r2SCAN+D3(BJ) run on ordered Hf0.6Ti0.4S2 in C2/m, No. 12, 2D form, 1 layer finished: theoretical smallest valence-to-conduction band gap at the same k-point = 0.792 eV
DFT (r2SCAN) run on Cu1 O2 Rb1 in C2/c, No. 15 finished: theoretical smallest valence-to-conduction band gap at the same k-point = 1.724 eV
HSE12 run on InAlS2Se in Cmc21, sheet, 1 layer finished: theoretical smallest valence-to-conduction band gap at the same k-point = 3.512 eV
hybrid DFT (HSE06) run on ZrRuCoGa in F-43m (remark: doubtful) finished: theoretical smallest valence-to-conduction band gap at the same k-point = 0.336 eV
HSEsol run on Na4 Se4 Sn1 in P-421c, No. 114, (1 0 1) face, 10.8 Å film finished: theoretical smallest valence-to-conduction band gap at the same k-point = 2.630 eV
hybrid DFT (HSE06) run on Rb2KOCl in Cmcm, (110) surface, 11.8 Å film finished: theoretical smallest valence-to-conduction band gap at the same k-point = 1.777 eV
DFT (LDA) run on SbSeCl in P3m1, sheet, 3 layers (remark: doubtful: the gap is so narrow that the bands may be crossed or inverted) finished: theoretical smallest valence-to-conduction band gap at the same k-point = 0.317 eV
hybrid DFT (HSE06) run on K2HOBr in P21/m, (010) surface, 8.4 Å film finished: theoretical smallest valence-to-conduction band gap at the same k-point = 4.837 eV
hybrid DFT (HSE06) run on Mg1 Pb1 Se2 in R3m, No. 160, (11-20) face, 12.0 Å film finished: theoretical smallest valence-to-conduction band gap at the same k-point = 2.161 eV
HISS+SOC run on As1 Ir1 Te1 in P21/c, No. 14, (0 0 1) face, 12.4 Å film finished: theoretical smallest valence-to-conduction band gap at the same k-point = 1.030 eV
MS1 run on Al3 As1 Ga2 P4 in Imm2, No. 44 finished: theoretical smallest valence-to-conduction band gap at the same k-point = 2.043 eV
HSEsol run on SnGe3S2Se2 in R3m, (11-20) surface, 3.9 Å film finished: theoretical smallest valence-to-conduction band gap at the same k-point = 1.667 eV
WC run on B1 Ca2 F1 N2 in Pnma, No. 62, (0 0 1) face, 9.9 Å film finished: theoretical smallest valence-to-conduction band gap at the same k-point = 2.703 eV
HISS run on Rb2Cd2SSe2 in C2/m finished: theoretical smallest valence-to-conduction band gap at the same k-point = 2.639 eV
hybrid DFT (HSE06) run on Mo2STe3 in C2/m finished: theoretical smallest valence-to-conduction band gap at the same k-point = 1.401 eV
HISS run on Ni1 O6 Y2 Zn1 in R-3, No. 148, (11-20) face, 10.9 Å film finished: theoretical smallest valence-to-conduction band gap at the same k-point = 2.686 eV
N12-SX run on Si in P21/m, No. 11, (0 1 0) face, 5.8 Å film, hydrogen-capped finished: theoretical smallest valence-to-conduction band gap at the same k-point = 3.223 eV; vs experimental value: bulk Si (diamond, Fd-3m): smallest direct gap = 3.3 eV (300 K)
hybrid DFT (HSE06) run on Pb1 Po1 in Fm-3m, No. 225, (0 0 1) face, 16.4 Å film finished: theoretical smallest valence-to-conduction band gap at the same k-point = 0.780 eV
HISS run on Se2 Te1 in C2, No. 5, 2D form, 1 layer finished: theoretical smallest valence-to-conduction band gap at the same k-point = 3.093 eV, harmonic mean of the directional hole effective masses = 1.318 m0
HISS run on Ag2 Ge1 S2 Te1 in Imm2, No. 44 finished: theoretical smallest valence-to-conduction band gap at the same k-point = 1.391 eV, harmonic mean of the directional hole effective masses = 0.319 m0
hybrid DFT (HSE06) run on Al2 In1 N4 Sc1 in C2/m, No. 12, (0 1 0) face, 6.1 Å film finished: theoretical smallest valence-to-conduction band gap at the same k-point = 1.546 eV
hybrid DFT (HSE06) run on Cd5SSe2Te2 in Cm, (010) surface, 8.8 Å film finished: theoretical smallest valence-to-conduction band gap at the same k-point = 2.201 eV
hybrid DFT (HSE06) run on B1 Ga2 P3 in P3m1, No. 156, (11-20) face, 7.3 Å film finished: theoretical smallest valence-to-conduction band gap at the same k-point = 1.763 eV
DFT-PBEsol run on Cu2HgSiSeTe3 in Cm, (010) surface, 8.5 Å film (remark: doubtful: the cells may differ in a second way, such as a distortion that only some of them made, so their differences needn't come from the stated change) finished: theoretical smallest valence-to-conduction band gap at the same k-point = 1.082 eV
HISS run on Ag2GaBS4 in I-4, (100) surface, 8.2 Å film finished: theoretical smallest valence-to-conduction band gap at the same k-point = 3.155 eV
hybrid DFT (HSE06) run on Pb4 Sn1 Te5 in Immm, No. 71, (1 0 0) face, 9.1 Å film finished: theoretical smallest valence-to-conduction band gap at the same k-point = 1.230 eV; vs experimental value: Pb0.8Sn0.2Te (alloy, Fm-3m): band gap = 0.21 eV (300 K, p-type, near-surface region, from extrapolation of capacitance curve, electrolyte capacitance-voltage)
HISS run on BeZnS2 in Cm, (010) surface, 3.6 Å film finished: theoretical smallest valence-to-conduction band gap at the same k-point = 5.258 eV
HSEsol run on Ag1 Cu1 Hg1 S4 Si1 in I-4, No. 82, (1 0 0) face, 8.3 Å film finished: theoretical smallest valence-to-conduction band gap at the same k-point = 0.674 eV
HISS run on F3 Ge1 K1, thin film exposing the (100) face, about 14 Å thick (on the ordered crystal's own axes), with Rb for the outermost K finished: theoretical smallest valence-to-conduction band gap at the same k-point = 4.934 eV
HISS run on CdZn2Te3 in Imm2, (010) surface, 13.2 Å film finished: theoretical smallest valence-to-conduction band gap at the same k-point = 2.574 eV
HSEsol+SOC run on Cd2 In2 O5 in R3m, No. 160 finished: theoretical smallest valence-to-conduction band gap at the same k-point = 1.482 eV
LAK run on Sb2 Se1 Te2 in C2/m, No. 12 finished: theoretical smallest valence-to-conduction band gap at the same k-point = 0.341 eV; vs experimental value: Sb2 Se1 Te2 (R-3m): band gap = 0.34 eV (296 K, optical transmission)